Calculated properties

PBE+D3(BJ) predicts that Hf2TiS6 (P-1) has a lattice constant a of 3.531 Å, a lattice constant b of 5.682 Å and a lattice constant c of 9.319 Å. r2SCAN predicts that Cl replacing S in ordered PbS0.5Se0.5 (P4/nmm) (1 in 8) has a lattice constant a of 4.314 Å, a lattice constant c of 12.18 Å, a mean distance from the doped site to its 6 nearest neighbours of 3.151 Å and a change in volume per atom of 0.870 %. PBE+D3(BJ) gives antimony(III) sulfide (Sb2S3) (C2/m) a lattice constant a of 6.720 Å, a lattice constant b of 3.879 Å, a lattice constant c of 9.334 Å, a density of 4.777 g/cm³, a mean distance to the nearest neighbour of 2.704 Å and a mean distance from S to its 3 nearest neighbours of 2.732 Å. In experiments on Sb2S3 (Pnma), the density is 4610 kg/m³. PBE gives B replacing C (site 1 of 3) in tin monocarbide (SnC) (P3m1) (1 in 12) a lattice constant a of 3.595 Å, a lattice constant c of 9.149 Å, a mean distance from the doped site to its nearest neighbour of 1.584 Å and a change in volume per atom of 0.930 %. PBEsol predicts that SrCaSn (Pnma) has a lattice constant a of 8.310 Å, a lattice constant b of 5.129 Å, a lattice constant c of 9.517 Å, a density of 4.035 g/cm³, a mean distance to the nearest neighbour of 3.255 Å and a mean distance from Sn to its 9 nearest neighbours of 3.412 Å. When it is measured, a = 8.421, b = 5.168, c = 9.685 Å (single crystal, single-crystal X-ray diffraction, on the paper's own axes). r2SCAN+D3(BJ) predicts that In replacing Sn in ZrSnSe4 (P-3m1) (1 in 4) has a lattice constant a of 3.797 Å, a mean distance from the doped site to its 6 nearest neighbours of 2.740 Å and a change in volume per atom of -0.104 %. PBE+D3(BJ) gives Bi2BrI5 (Cm) a lattice constant a of 7.503 Å, a lattice constant b of 12.84 Å, a lattice constant c of 6.871 Å, a density of 5.681 g/cm³, a mean distance to the nearest neighbour of 3.022 Å and a β of the conventional cell of 90.53 °. r2SCAN predicts that CrB-type YbSi has a lattice constant a of 4.340 Å, a lattice constant b of 10.49 Å and a lattice constant c of 3.828 Å. As measured, YbSi (Cmcm) has a = 4.19, c = 3.77 Å (on the paper's own axes). PBE+D3(BJ) gives InGa5Te6 (Cm) a lattice constant a of 17.42 Å, a lattice constant b of 4.135 Å, a lattice constant c of 10.46 Å, a density of 5.569 g/cm³, a mean distance to the nearest neighbour of 2.592 Å and a β of the conventional cell of 103.5 °. PBE gives InAlPSb (P3m1) a lattice constant a of 4.254 Å and a lattice constant c of 7.136 Å. r2SCAN gives Sr substituting for Ba in BaPtP (P213) (1 in 8) a lattice constant a of 6.548 Å, a mean distance from the doped site to its 20 nearest neighbours of 3.664 Å and a change in volume per atom of -0.872 %. PBEsol gives Mg replacing In in Y2ScInN4 (I-4m2) (1 in 4) a lattice constant a of 4.724 Å, a lattice constant c of 9.373 Å, a mean distance from the doped site to its 6 nearest neighbours of 2.342 Å and a change in volume per atom of -0.714 %. PBEsol predicts that β-cobalt metal has a lattice constant a of 3.461 Å, a density of 9.445 g/cm³, a mean distance to the nearest neighbour of 2.447 Å and a shortest distance between two atoms of 2.447 Å. When it is measured, a = 3.552 Å (α, fcc, phase stable above 400 C) and the density is 8.8 g/cm³ (fcc, 298 K). PBEsol gives ordered NiGe0.25Si0.75 (R3) a lattice constant a of 6.361 Å and a lattice constant c of 7.896 Å. PBE+D3(BJ) gives NbMo3S7Se (P3m1) a lattice constant a of 3.201 Å and a lattice constant c of 24.15 Å. r2SCAN predicts that Bi replacing Mo in Chevrel-phase BaMo6S8 (8.33% Bi) has a lattice constant a of 9.512 Å, a lattice constant c of 11.99 Å, a mean distance from the doped site to its 9 nearest neighbours of 2.952 Å and a change in volume per atom of 3.974 %. PBEsol gives Pb replacing Ga in ordered Ga0.25Al0.75N (P-42m) (under -3% of biaxial strain in the (001) plane, 1 in 4) a lattice constant a of 4.275 Å, a lattice constant c of 4.650 Å, a mean distance from the doped site to its 4 nearest neighbours of 2.219 Å and a change in volume per atom of 2.346 %. r2SCAN predicts that Al replacing Ge in GeSiN2O (P1) (1 in 7) has a lattice constant a of 2.986 Å, a lattice constant b of 4.814 Å, a lattice constant c of 5.337 Å, a mean distance from the doped site to its 4 nearest neighbours of 1.809 Å and a change in volume per atom of 1.897 %. PBE gives Se replacing P in ordered RuP0.5Sb0.5 (Pmn2_1) (12.5% Se) a lattice constant a of 3.221 Å, a lattice constant b of 6.377 Å, a lattice constant c of 6.289 Å, a mean distance from the doped site to its 6 nearest neighbours of 2.577 Å and a change in volume per atom of 1.469 %. PBEsol predicts that RhAuPb4 (I422) has a lattice constant a of 6.955 Å, a lattice constant c of 5.770 Å, a density of 13.43 g/cm³, a mean distance to the nearest neighbour of 2.950 Å and a shortest distance between two atoms of 2.885 Å. PBE gives Ta2ZrN3 (P-62m) a lattice constant a of 5.286 Å, a lattice constant c of 2.954 Å, a density of 11.50 g/cm³, a mean distance to the nearest neighbour of 2.156 Å and a shortest distance between two atoms of 2.143 Å. PBE predicts that cadmium thioindate (CdIn2S4) (I4_1/amd) has a lattice constant a of 7.793 Å and a lattice constant c of 11.01 Å. PBEsol predicts that Ag2NiSn (Pmn2_1) has a lattice constant a of 4.557 Å, a lattice constant b of 4.826 Å, a lattice constant c of 5.862 Å, a density of 10.13 g/cm³, a mean distance to the nearest neighbour of 2.745 Å and a shortest distance between two atoms of 2.738 Å. PBE gives NiCu5 (P2/m) a lattice constant a of 4.400 Å, a lattice constant b of 2.565 Å, a lattice constant c of 6.248 Å, a density of 8.864 g/cm³, a mean distance to the nearest neighbour of 2.533 Å and a β of the conventional cell of 90.68 °. r2SCAN gives P replacing O (next to 1 W) in ordered W0.5Mo0.5O3 (P4cc) (1 in 24) a lattice constant a of 5.222 Å, a lattice constant c of 8.394 Å, a mean distance from the doped site to its nearest neighbour of 2.311 Å and a change in volume per atom of 5.503 %. PBEsol gives Hf substituting for In in InVC2 (Cm) (under +1.5% of biaxial strain in the (11-20) plane (on the ordered crystal's own axes), 25% Hf) a lattice constant a of 5.984 Å, a lattice constant b of 3.330 Å, a lattice constant c of 5.863 Å, a mean distance from the doped site to its 4 nearest neighbours of 2.160 Å and a change in volume per atom of -0.831 %. PBE predicts that Y2TaNbO8 (C2) has a lattice constant a of 7.065 Å, a lattice constant b of 11.07 Å, a lattice constant c of 5.104 Å and a β of the conventional cell of 131.1 °. rev-vdW-DF2 predicts that WMo3S4Se4 (Pm) has a lattice constant a of 5.598 Å, a lattice constant b of 3.234 Å and a lattice constant c of 12.74 Å. r2SCAN+D3(BJ) gives Br replacing Se (site 6 of 7) in TiPt3SSe7 (Pm) (14.3% Br) a lattice constant a of 6.195 Å, a lattice constant b of 3.688 Å, a mean distance from the doped site to its 3 nearest neighbours of 2.749 Å and a change in volume per atom of 0.753 %. PBE gives LaNiSi (I4_1md) a lattice constant a of 4.192 Å, a lattice constant c of 14.01 Å, a density of 6.088 g/cm³, a mean distance to the nearest neighbour of 2.607 Å and a shortest distance between two atoms of 2.371 Å. As measured, it has a = 4.18, c = 14.078 Å (powder XRD). r2SCAN predicts that In3Ga4P5As2 (Cm) has a lattice constant a of 17.61 Å, a lattice constant b of 4.025 Å and a lattice constant c of 9.875 Å. LDA gives ZrSiS (P4/nmm) a lattice constant a of 3.492 Å and a lattice constant c of 7.981 Å. Measurements on it find a = 3.544 Å (tetragonal).